AM05 gives ordered Mg0.25Zn0.75Se (R3m) (remark: without LO-TO splitting) a highest optical phonon frequency at Γ of 321 cm⁻¹.
LDA predicts that Cu1 In1 Sn1 (Ima2) (remark: doubtful: it includes the strain energy of another functional's geometry) has a heat of formation of 0.00 eV atom⁻¹.
mBEEF predicts that As2 Ca2 Sr1 (P-3m1) has a heat of formation of -1.31 eV atom⁻¹.
r2SCAN+D3(BJ) predicts that Rh1 Sn2 (I4/mcm) has a cell volume per atom of 19.4 Å³/atom. In the lab, it shows a volume of 19.37 Å³/atom (diffraction).